When a sheet of GeSSe (keeping the SnSSe lattice) is calculated with PET-OMat-S (machine-learned potential) (remark: without LO-TO splitting), the highest-frequency Γ mode without LO–TO splitting is 309 cm-1.
When WMoS3Se (P3m1) (+1.2% biaxial strain in the (0001) plane) is calculated with PET-OMat-S+D3(BJ) (machine-learned potential), the mean atomic volume is 18.4 Å³/atom.
When BaCaTi$_2$O$_6$ (P4mm, no. 99) is calculated with PBE, the a-axis lattice constant is 3.890 Å, the lattice parameter c is 8.629 Å, the D$_{calc}$ is 4.693 g/cm³, the average nearest-neighbour interatomic distance is 2.025 Å, the distance from barium to the closest atom in its first coordination shell is 2.751 Å and the maximum first-shell bond length around barium is 2.800 Å.
When ZrSi5N8 (I-4) is calculated with GFN1-xTB (tight binding), the effective mass of electrons is 4.13 m_0.
When Ga$_5$AlP$_6$ (P3m1, no. 156) (ε$_{biax}$ = +0.5% in the (0001) plane) is calculated with PBE, the a-axis lattice constant is 3.902 Å, the lattice parameter c is 19.15 Å, the D$_{calc}$ is 3.692 g/cm³, the average nearest-neighbour interatomic distance is 2.390 Å, the distance from gallium to the closest atom in its first coordination shell is 2.390 Å and the maximum first-shell bond length around gallium is 2.396 Å.
We ran r²SCAN+rVV10 on AgCuIn (P3m1) (remark: doubtful) and found that its average Fermi velocity is 10.43 10⁵ m/s.
When HgZnSSe (R3m, no. 160) (under uniaxial strain of +2% in the [0001] direction, other dimensions fixed) is calculated with PBEsol, the average nearest-neighbour interatomic distance is 2.423 Å, the distance from selenium to the closest atom in its first coordination shell is 2.486 Å and the maximum first-shell bond length around selenium is 2.654 Å.
We ran HSE06 on Sc$_2$O$_3$ (R$\bar{3}$c, no. 167) and found that its calculated direct gap E$_g$,dir is 6.217 eV. Experiment gives Sc2O3 (Ia-3) a band gap of 6.3 eV.
We ran HSE06@PBE on Mg$_8$S$_4$Se$_3$Te (P3m1, no. 156) (ε$_{biax}$ = +1.5% in the (0001) plane) and found that its calculated direct gap E$_g$,dir is 2.096 eV.
We ran PBEsol on wurtzite AlAs (P63mc) and found that its D$_{calc}$ is 3.691 g/cm³, its a-axis lattice constant is 4.009 Å, its lattice parameter c is 6.588 Å and its avg. NN distance at the Al site (4 neighbors) is 2.460 Å. In experiments on AlAs (F-43m), the density is 3.7 g/cm³.
When Rb$_2$ZrWCl$_6$ (P$\bar{3}$m1, no. 164) is calculated with PBE, the mean atomic volume is 27.5 Å³/atom.
When Pb$_2$SeS (P4/mmm, no. 123) (under uniaxial strain of +1.6% in the [001] direction) is calculated with PBE, the E$_{strain}$ is 2.400 meV per atom and the uniaxial normal stress (compression negative) is 1.673 GPa.
When Hf2TiSiO8 (Cmm2) is calculated with PBE, the direction-averaged hole mass m$_h$ (harmonic mean) is 2.411 m_0.
When MgZnGe2O6 (C2/c) is calculated with PBEsol, the calculated E$_g$ is 2.38 eV.
We ran PET-MAD-S 1.6 (machine-learned potential) on Pb$_2$ZrNbO$_6$ (P4/mmm, no. 123) (5 GPa) and found that its mean atomic volume is 13.4 Å³/atom.
When CdF$_2$ (P4$_2$/mnm, no. 136) (keeping the HgF$_2$ lattice) is calculated with PBE+D3(BJ) (remark: doubtful), the average nearest-neighbour interatomic distance is 2.180 Å and the avg. NN distance at the Cd site (2 neighbors) is 2.180 Å.